First-principles data

1. SrCuAgPbSSe3 (P1): MACE-MPA-0 (machine-learned potential) bulk elastic modulus 32 GPa
2. Sn₅SiAs₆ (No. 8): rVV10 bulk elastic modulus 33 GPa
3. MgCuIn (No. 216): PET-OMAD-S (machine-learned potential) bulk elastic modulus 59 GPa
4. BaTe (No. 194): r2SCAN meta-GGA bulk elastic modulus 30 GPa; vs experiment: BaTe (rock-salt, Fm-3m): bulk modulus = 30.5 GPa
5. TaPtAl (No. 216): PET-OMat-S (machine-learned potential) bulk elastic modulus 165 GPa
6. BaAuNiGa (R3m): MACE-MPA-0 (machine-learned potential) bulk elastic modulus 51 GPa
7. Ba2AgO2F (R-3m): DFT (PBEsol) bulk elastic modulus 51 GPa
8. Al₂In₃P₄Sb (No. 160): SevenNet-l3i5 (machine-learned potential) bulk elastic modulus 58 GPa
9. CuGePAs (No. 160): PET-OMat-S (machine-learned potential) bulk elastic modulus 71 GPa
10. RhAs2 (P21/c): r2SCAN meta-GGA bulk elastic modulus 148 GPa
11. Bi₃AsSe₃Te₃ (No. 160): PET-MAD-S 1.6+D3(BJ) (machine-learned potential) bulk elastic modulus 35 GPa
12. ZrPtS₃Te (No. 156): rVV10 bulk elastic modulus 41 GPa
13. CaLaPdZn (No. 216): DFT (PBEsol) bulk elastic modulus 59 GPa
14. CsRbCaH₄ (No. 107): DFT (PBEsol) bulk elastic modulus 18 GPa
15. La2CuAu (Amm2): DFT (PBEsol) bulk elastic modulus 62 GPa
16. ZnZrPbO₅ (No. 2): DFT (PBEsol) bulk elastic modulus 140 GPa
17. BaSO₄ (No. 63): PET-MAD-S 1.6 (machine-learned potential) bulk elastic modulus 48 GPa; vs experiment: BaSO4 (barite-type orthorhombic, Pnma): bulk modulus = 58.5 GPa (powder, high-pressure x-ray diffraction)
18. Ga₂Al₂N₃Sb (No. 35): DFT (PBEsol) bulk elastic modulus 122 GPa
19. FrCsRhF₅ (No. 47): HSEsol bulk elastic modulus 27 GPa
20. MgNi₂Si₂ (No. 139): DFT (PBEsol) bulk elastic modulus 132 GPa
21. Li₂MgI₄ (No. 65): PET-OMAD-S+D3(BJ) (machine-learned potential) bulk elastic modulus 23 GPa
22. ilmenite-type MgGeO₃: PET-OMAD-S (machine-learned potential) bulk elastic modulus 174 GPa; vs experiment: bulk modulus = 187 GPa (ilmenite)
23. TiIrCuAl (No. 216): MACE-MPA-0 (machine-learned potential) bulk elastic modulus 192 GPa
24. CsIrS₂ (No. 166): DFT (PBEsol) bulk elastic modulus 78 GPa